Within GGA-PBEsol, S_{Se} in defect chalcopyrite HgGa2Se4 (1 in 20) is found to have a computed largest eigenvalue gap in the neighborhood of the Fermi level of 0.944 eV and a computed energy separation between the highest filled and lowest empty states of 0.944 eV. Experiment gives undoped HgGa2Se4 (I-4) a band gap of 1.95 eV (300 K, unpolarized, optical absorption). The (100) surface plane of SrFe2O3 (space group Cmmm) (3.8 Å film) was studied in GGA-PBEsol, where its net magnetic moment μ equals 1.33 Bohr magnetons per atom. A sheet of Cr2BrCl5 was studied in PBE+rVV10L+U (remark: doubtful), where its EA equals 4.57 eV. Sn (space group Cmcm) was studied in optB88-vdW, where its cell volume per atom equals 36.5 Å³/atom. Experiment gives Sn (I41/amd) a volume of 27.05 Å³/atom (diffraction). Within GGA-PBE, the (001) surface plane of C49 TiSi2 (8.9 Å film) is found to have a workfunction of 4.49 eV. In the lab, TiSi2 (Fddd) shows a work function of 3.95 eV. Within GGA-PBE, the (001) surface plane of ZrGe2 (space group Cmcm) (7.5 Å film) (remark: doubtful) is found to have an electronic density of states near the Fermi level (within about 0.2 eV) of 0.392 states/eV per atom. Within revPBE, Ga_{Al} (next to 2 Ag, 6 Al and 4 Ta) in Ta2AgAl5 (space group P4/mmm) (1 in 20) (remark: doubtful: it includes the strain energy of another functional's geometry) is found to have a ΔE_sub of 0.21 eV. The (11-20) surface of In2AsSb (space group R3m) (6.7 Å film) was studied in PBE+D3(BJ), where its ionisation energy equals 4.66 eV. The (100) surface plane of B11 TiAg (7.2 Å film) was studied in GGA-PBEsol, where its surface energy σ equals 1.85 J/m². Within GGA-PBEsol, the (11-20) surface plane of TiHfCN (space group R3m) (6.3 Å film) (remark: doubtful) is found to have an electronic density of states near the Fermi level (within about 0.2 eV) of 0.441 states/eV per atom. Within LAK, a neutral Si vacancy (site 2 of 2) in GeSi2N4 (space group Cc) (28-atom cell) is found to have a total spin moment ms of the cell of 4 μB and a maximum local spin moment of 0.554 μB. Within r²SCAN, F_{i} (q = 0) in half-Heusler TiCoSb (24-atom cell) is found to have a total spin moment ms of the cell of 1 μB and a maximum local spin moment of 0.861 μB. beta-Nb2N was studied in r²SCAN, where its electronic density of states near the Fermi level (within about 0.4 eV) equals 0.381 states/eV per atom. Within GGA-PBEsol, Ge_{Si} (q = 0) (site 1 of 2) in GeSi3O8 (space group Cmmm) (24-atom cell, from the pure elements) is found to have an energy of formation of 3.31 eV. The (001) surface plane of HfTiO4 (space group P21) (10.1 Å film) was studied in DFT-LDA, where its ionisation energy equals 4.84 eV. Within r²SCAN, a neutral Zr vacancy (site 2 of 3) in Zr4CN3 (space group P4/mmm) (under +2.4% of biaxial strain in the (001) plane, 32-atom cell, from the pure elements) (remark: doubtful) is found to have an energy of formation of 4.57 eV.